DFT results

Task: estimate the PBE+D3 result for the Ga_i⁰ defect in LiGaSSe (P3m1, trigonal) (36-atom host supercell, chemical potentials taken from the elemental phases) (remark: doubtful: it includes the strain energy of another functional's geometry).
Answer: formation energy 1.1 eV

Q: What does PBE give for the Ru_Fe defect (site 3 of 3) in Fe3Co5 intermetallic (Pmm2, orthorhombic) (8.33% Ru-doped)?
A: The density of states within about 0.4 eV of the Fermi level is 0.973 states/eV per atom, the spin polarisation near the Fermi level is -61.80 %, the net spin moment of the cell is 65.42 μB and the largest spin moment on one atom is 2.718 μB.

Q: What does PBEsol give for an ordered Ga0.5Al0.5N(11-20) slab (P3m1, trigonal) (film 4.7 angstroms in thickness)?
A: The electron affinity is 3.9 eV.

Q: What does PBEsol give for ordered Si0.5Sn0.5 (Cm, monoclinic)?
A: The volume is 27 Å³/atom.

Q: What does mBJ give for the V_O⁰ defect in rosiaite (PbSb2O6) (27 atoms/cell)?
A: The calculated widest gap near the Fermi level is 2.411 eV and the calculated gap between filled and empty levels is 2.411 eV.
Experimentally, undoped PbSb2O6 (P-31m) has a band gap of 3.54 eV (powder, UV-vis diffuse reflectance).

Q: What does PBEsol give for TaMoS4 (tantalum molybdenum sulfide) (P-6m2, hexagonal) (biaxially strained by -1% in the (0001) plane) (remark: doubtful)?
A: The density of states within about 0.4 eV of the Fermi level is 0.323 states/eV per atom.

Q: What does PET-MAD-S 1.6 (machine-learned potential) give for the Ba_La defect in LaYCu2Sb4 (lanthanum yttrium copper antimonide) (P4mm, tetragonal) (1 out of 4)?
A: The substitution energy is 0.8 eV.

Task: estimate the PBEsol result for cubic perovskite BaTiO3.
Answer: highest zone-centre vibration of the computed cell 737.6 cm⁻¹

Task: estimate the r²SCAN result for a rock-salt LiBr(001) slab (Fm-3m, cubic) (film 8.3 angstroms in thickness).
Answer: mean distance to the nearest neighbour 2.673 Å, distance between the film's outermost nuclei 5.578 Å and shortest distance between two atoms 2.601 Å

Task: estimate the SCAN result for a sheet of SiP.
Answer: electron affinity 3.9 eV

Q: What does HSE06 give for SnGeSe2S2 (P2/m, monoclinic)?
A: The calculated band gap is 0.9 eV.

Q: What does PET-OMAD-S (machine-learned potential) give for a zinc-blende ZnSe(110) slab (F-43m, cubic) (film 12.2 angstroms in thickness)?
A: The surface energy is 0.4 J/m2.
As measured, it has a surface energy of 0.6 J/m² ((110) face, fracture energy, fracture experiments).

Q: What does PBE+D3 give for Ga substituting for Zn in MgZnCl4 (C2/m) (16.7% Ga)?
A: The net spin moment of the cell is 1 μB and the largest spin moment on one atom is 0.340 μB.

Q: What does HSE06@PBE give for a Ge5Si(010) slab (Imm2, orthorhombic) (18.1 Å thick hydrogen-passivated film)?
A: The ionization potential is 4.7 eV.

Task: estimate the PBE result for an In(10-10) slab (P6_3/mmc, hexagonal) (film 8.7 angstroms in thickness).
Answer: density of states within about 0.2 eV of the Fermi level 0.491 states/eV per atom

Q: What does LDA give for a sheet of ordered FeS0.5Se0.5 (P4mm, tetragonal) (2 layers thick) (remark: doubtful)?
A: The density of states within about 0.2 eV of the Fermi level is 0.641 states/eV per atom.